{"formula": "Hf₂MnAu", "sg": "P4/mmm, No. 123", "case": "in the Hf₂MoAu lattice", "xc": "DFT-LDA", "density of states within about 0.2 eV of the Fermi energy [states/eV per atom]": 0.688, "average electron speed at the Fermi level [10⁵ m/s]": 3.835}
{"formula": "Ba₂MgPd", "sg": "R3m, No. 160", "xc": "SCAN", "density of states within about 0.2 eV of the Fermi energy [states/eV per atom]": 0.651, "average electron speed at the Fermi level [10⁵ m/s]": 3.445}
{"formula": "A15 Nb₃In", "case": "pressure: 6 GPa", "xc": "SG4", "computed E_gap [eV]": 0.00, "expt.": "Nb3In (Pm-3n) at ambient pressure: band gap 0 eV (a metal, no gap)"}
{"formula": "In₇P₂As₅", "sg": "R3m, No. 160", "xc": "GFN1-xTB (tight binding)", "V/N [Å^3/atom]": 27.6}
{"formula": "V₂AgPd₅", "sg": "I4/mmm, No. 139", "xc": "DFT (PBEsol)", "remark": "not the ground state", "density of states within about 0.2 eV of the Fermi energy [states/eV per atom]": 1.133, "spin polarization P close to the Fermi level [%]": 93.04, "Voigt–Reuss–Hill shear modulus [GPa]": 87.40, "Young's modulus (Voigt–Reuss–Hill average) [GPa]": 228.0, "second-order elastic constant C11 [GPa]": 322.7, "second-order elastic constant C12 [GPa]": 98.54}
{"formula": "Sc₆Al₂CN", "sg": "Fm-3m, No. 225", "xc": "WC", "density of states within about 0.2 eV of the Fermi energy [states/eV per atom]": 0.337}
{"formula": "Mg₂PbO₄", "sg": "Fd-3m, No. 227", "xc": "r2SCAN meta-GGA", "lowest Γ-point phonon frequency excluding acoustic modes (imaginary reported as negative) [cm-1]": 107.9}
{"formula": "MgCd₅", "sg": "P-62m, No. 189", "xc": "r²SCAN+D3(BJ)", "density of states within about 0.2 eV of the Fermi energy [states/eV per atom]": 0.237}
{"formula": "BaPtP2", "sg": "P2/m", "xc": "HSE06 hybrid DFT", "V/N [Å^3/atom]": 23.3}
{"formula": "ordered Ge₀.₃Si₀.₇", "sg": "Imm2, No. 44", "case": "+0.5% [010] uniaxial strain", "xc": "r2SCAN meta-GGA", "remark": "without LO-TO splitting", "ω_max(Γ) [cm-1]": 501, "expt.": "Ge0.3Si0.7 (alloy, Fd-3m): highest zone-centre phonon 499 cm⁻¹ (film, Raman)"}
{"formula": "Ca₃S₂Te", "sg": "P-3m1, No. 164", "case": "-0.75% biaxial strain parallel to (0001)", "xc": "r2SCAN meta-GGA", "ΔE vs. the undeformed cell [meV/atom]": 1.036, "average in-plane stress (tensile positive) [GPa]": -0.777}
{"formula": "Pb₆S₃Se₂Te", "sg": "P3m1, No. 156", "xc": "DFT (PBEsol)", "remark": "without LO-TO splitting", "ω_max(Γ) [cm-1]": 220}
{"formula": "Ti₄ZnInC₂", "sg": "P-6m2, No. 187", "xc": "DFT (PBEsol)", "remark": "without LO-TO splitting", "ω_max(Γ) [cm-1]": 652}
{"formula": "ZnScAlSe₃Te", "sg": "P1, No. 1", "case": "in the ZnGaAlSe₃Te lattice", "xc": "WC", "computed lowest direct bandgap [eV]": 1.746}
{"formula": "ordered Hg₀.₂Zn₀.₈S", "sg": "I-4, No. 82", "case": "+0.8% biaxial strain parallel to (001)", "xc": "DFT (PBEsol)", "remark": "without LO-TO splitting", "ω_max(Γ) [cm-1]": 323}
{"formula": "RhIn₂", "sg": "Fm-3m, No. 225", "xc": "DFT (PBEsol)", "ΔEf [eV per atom]": -0.29}
{"formula": "MgNiTh₂N₄", "sg": "Pmm2, No. 25", "xc": "HSE06 hybrid DFT", "remark": "doubtful", "computed E_gap [eV]": 0.87}
{"formula": "NbCu₅", "sg": "F-43m, No. 216", "xc": "HSE06 hybrid DFT", "remark": "doubtful: it includes the strain energy of another functional's geometry", "ΔEf [eV per atom]": 0.18}
{"formula": "CaHfN₂", "sg": "P4/nmm, No. 129", "xc": "r²SCAN+SOC", "harmonic average of the effective mass of holes over crystal directions [m0]": 0.624}
{"formula": "CsNaZnO2", "sg": "C2/c", "xc": "HSE06 hybrid DFT", "mean distance between the cesium site and the 10 closest atoms [angstrom]": 3.201}
{"formula": "HfTa3Nb2C6", "sg": "P3m1", "xc": "DFT (PBEsol)", "density of states within about 0.4 eV of the Fermi energy [states/eV per atom]": 0.308, "Voigt–Reuss–Hill shear modulus [GPa]": 225.1, "Young's modulus (Voigt–Reuss–Hill average) [GPa]": 547.0, "second-order elastic constant C11 [GPa]": 605.3, "second-order elastic constant C12 [GPa]": 157.9, "second-order elastic constant C13 [GPa]": 195.9}
{"formula": "La₂Co₂I", "sg": "P-6m2, No. 187", "xc": "PBEsol+DMFT", "largest paramagnetic-state d-shell local moment at long times [μB]": 0.332, "max. instantaneous d moment [μB]": 1.489, "mass enhancement factor": 1.385}
{"formula": "Zn₅Tl₂S₈", "sg": "I-4m2, No. 119", "xc": "r2SCAN meta-GGA", "harmonic average of the effective mass of holes over crystal directions [m0]": 0.455}
{"formula": "BaPH", "sg": "R3m", "xc": "PET-MAD-S 1.6 (machine-learned potential)", "bulk modulus B [GPa]": 36}